Computed values

InYCl2, two-dimensional (2D) nanosheet, double layer, interlayer rotation 180°, Cl at the In top site; PBE+D3(BJ) (remark: doubtful); work function 4.57 eV
HfSeTe, two-dimensional (2D) nanosheet, bilayer, parallel stacking, Te over Hf; vdW-DF2 (remark: doubtful); electron affinity 5.04 eV
GaBIn2P4 [P-4m2], 1/1 SL; MS2; volume 20.4 Å³ per atom
TaNbCN [Pma2], 2 + 2 superlattice; DFT (PBE); density of states within about 0.4 eV of the Fermi level 0.396 states/eV per atom
Bi2Se2Te, two-dimensional (2D) nanosheet; LAK; calculated band gap 1.75 eV
TiHf [P-3m1], 2/2 SL; DFT (PBEsol); resistivity times mean free path, ρλ (along c) 15.96 10⁻¹⁶ Ω m²
rhombohedral Ni3S2; DFT (PBE); density of states within about 0.4 eV of the Fermi level 0.461 states/eV per atom
SnZnMgSiO6 [R3], 1/1 SL; DFT (PBEsol); volume 9.9 Å³ per atom
SbBiSeTe2, two-dimensional (2D) nanosheet; PBE+D3(BJ); energy of formation -0.16 eV per atom
NiPtFe2 [P4/mmm], 1 + 1 superlattice; PW91; net moment 1.67 μB per atom
Sc2CdSe4, two-dimensional (2D) nanosheet, bilayer, parallel stacking, Se above subsurface Se; PET-OMat-S+D3(BJ) (machine-learned potential); binding energy of the two layers 0.302 J/m²
VNbO4 [I-4m2]; DFT (PBEsol); volume 12.0 Å³ per atom
AuCu3-type Sn3Th [Pm-3m]; DFT (PBEsol); volume 25.7 Å³ per atom [lab value: volume = 26.31 Å³/atom (diffraction)]
PdAgLiO2 [Imm2]; HSE06@PBE; calculated band gap 2.14 eV
Ta2AsP [Imm2]; DFT (PBE); volume 16.8 Å³ per atom
ZnHgSeS [R3m], 2/2 SL; Stillinger-Weber (force field); volume 23.7 Å³ per atom